At the r²SCAN level, GdMn₂B₆ (space group Immm) shows a maximum on-site magnetic moment of 7.00 μB, a magnetic polarization J of 0.00 T, a magnitude of the spin polarization at the Fermi level of 0.0 % and a lowest energy among non-FM spin configurations, referenced to FM of -120 meV per magnetic atom.
According to r²SCAN, Th2CoOsSi2 (space group Imm2) has a maximum on-site magnetic moment of 0.82 μB, a magnetic polarization J of 0.08 T, a magnitude of the spin polarization at the Fermi level of 28 % and a lowest energy among non-FM spin configurations, referenced to FM of 19.5 meV per magnetic atom.
According to r2SCAN+rVV10, Cs₂MnAuAs (space group P4/nmm) has a maximum on-site magnetic moment of 3.86 μB, a magnetic polarization J of 0.00 T, a magnitude of the spin polarization at the Fermi level of 0.0 % and a lowest energy among non-FM spin configurations, referenced to FM of -226 meV per magnetic atom.
At the r²SCAN level, Mg₃Ti₅C₂O₄ (space group R3̄m) (remark: the magnetic order is undecided) shows a maximum on-site magnetic moment of 0.33 μB and a lowest energy among non-FM spin configurations, referenced to FM of -2 meV per magnetic atom.
At the r²SCAN level, KFeS₂ (space group C2/c) shows a maximum on-site magnetic moment of 3.24 μB and a magnetic polarization J of 0.00 T. In the lab, KFeS2 (C2/c) shows an ordered moment of 2.43 μB (for Fe, moment 13 deg from chain axis).
At the r2SCAN+rVV10 level, BaCdBi (space group P6̄m2) (remark: the magnetic order is undecided) shows a maximum on-site magnetic moment of 0.09 μB, a magnetic polarization J of 0.05 T and a magnitude of the spin polarization at the Fermi level of 17 %.
According to GGA-PBE, CeMn2B6 (space group Immm) has a maximum on-site magnetic moment of 0.97 μB, a magnetic polarization J of 0.00 T, a magnitude of the spin polarization at the Fermi level of 0.0 % and a lowest energy among non-FM spin configurations, referenced to FM of -20 meV per magnetic atom.
At the r²SCAN level, GdRh₃B₂ (space group P6/mmm) shows a maximum on-site magnetic moment of 7.18 μB, a magnetic polarization J of 1.08 T, a magnitude of the spin polarization at the Fermi level of 8 % and a lowest energy among non-FM spin configurations, referenced to FM of 15 meV per magnetic atom. As measured, it has a saturation moment per atom of 1.283 μB.
According to r²SCAN, Fe₆GeSi (space group P6̄m2) has a maximum on-site magnetic moment of 2.60 μB, a magnetic polarization J of 1.82 T, a magnitude of the spin polarization at the Fermi level of 24 % and a lowest energy among non-FM spin configurations, referenced to FM of 65 meV per magnetic atom.
According to r²SCAN, Ca₃NiN (space group Pm3̄m) has a maximum on-site magnetic moment of 0.38 μB, a magnetic polarization J of 0.00 T, a magnitude of the spin polarization at the Fermi level of 0.0 % and a lowest energy among non-FM spin configurations, referenced to FM of -11 meV per magnetic atom.
At the r²SCAN level, V₂FeBe₃ (space group P6₃/mmc) shows a maximum on-site magnetic moment of 2.05 μB, a magnetic polarization J of 0.00 T, a magnitude of the spin polarization at the Fermi level of 0.0 % and a lowest energy among non-FM spin configurations, referenced to FM of -30 meV per magnetic atom.
According to r²SCAN, antiperovskite Ni₃PdN has a maximum on-site magnetic moment of 0.51 μB, a magnetic polarization J of 0.40 T, a magnitude of the spin polarization at the Fermi level of 65 % and a lowest energy among non-FM spin configurations, referenced to FM of 19 meV per magnetic atom.
At the r²SCAN level, KTi2OS2 (space group P4/mmm) shows a maximum on-site magnetic moment of 0.66 μB, a magnetic polarization J of 0.00 T, a magnitude of the spin polarization at the Fermi level of 0.0 % and a lowest energy among non-FM spin configurations, referenced to FM of -8 meV per magnetic atom.
According to r2SCAN+U, Li₂UF₅ (space group Cmmm) has a maximum on-site magnetic moment of 2.59 μB, a magnetic polarization J of 0.00 T and a lowest energy among non-FM spin configurations, referenced to FM of -9 meV per magnetic atom.
At the r²SCAN level, Zr3Fe (space group C2/m) shows a maximum on-site magnetic moment of 1.71 μB, a magnetic polarization J of 0.00 T, a magnitude of the spin polarization at the Fermi level of 0.0 % and a lowest energy among non-FM spin configurations, referenced to FM of -18 meV per magnetic atom.
At the r2SCAN+rVV10 level, K2SnTe2 (space group Immm) (remark: the magnetic order is undecided) shows a maximum on-site magnetic moment of 0.20 μB, a magnetic polarization J of 0.04 T, a magnitude of the spin polarization at the Fermi level of 34 % and a lowest energy among non-FM spin configurations, referenced to FM of 1 meV per magnetic atom.